When LaSb3S6 [P2_1/m] is calculated with r²SCAN, the average volume per atom is 26.6 Å3/atom.
We ran r²SCAN+rVV10 on Li3Zn2SbO6 [C2/m] and found that its average volume per atom is 9.5 Å3/atom.
When TiZr3O8 [P1] is calculated with r²SCAN+rVV10, the average volume per atom is 11.4 Å3/atom.
We ran revTPSS on Pt3Mg [Pm-3m] and found that its average volume per atom is 14.9 Å3/atom. In experiments on Pt3Mg (P4/mmm), the volume is 14.00 Å³/atom (diffraction).
When CoCu2HoBa2O7 [Pmc2_1] is calculated with r²SCAN+U, the average volume per atom is 13.8 Å3/atom.
When Ta2Sn [I4/mmm] is calculated with r²SCAN, the average volume per atom is 19.0 Å3/atom.
When MnAg24P24S23 [P1] is calculated with r²SCAN, the average volume per atom is 20.8 Å3/atom.
When Hf8Zn7SbF48 [P-1] is calculated with r²SCAN, the average volume per atom is 15.4 Å3/atom.